Q: What does PBE give for LuOCl (P4/nmm, No. 129) (compare: structure)?
A: The DFT-PBE atomic volume is 19.67 Å^3/atom and the PBE formation energy is -2.968 eV atom⁻¹.
Measurements on LuOCl (R-3m) find a formation enthalpy of -981 kJ/mol (powder, 298 K, oxide melt drop solution calorimetry).